With rVV10, we obtain for tin(IV) selenide (SnSe2) in R-3m, rhombohedral (at 1.5 GPa) a mean atomic volume of 26 Å³/atom. Measurements on SnSe2 (P-3m1) at ambient pressure find a volume of 25.73 Å³/atom (diffraction).
With r2SCAN+rVV10, we obtain for NiWF6 in R-3, rhombohedral a harmonic average of the effective mass of holes over crystal directions of 2.663 mₑ and a maximum site-projected spin moment of 1.680 Bohr magnetons.
Calculations on NaTlCdS2 in C2/m with r2SCAN yield a mean atomic volume of 26 Å³/atom.
Calculations on KInRuH6 in P312, trigonal with DD-RSH-CAM yield a calculated electronic band gap of 4.1 eV.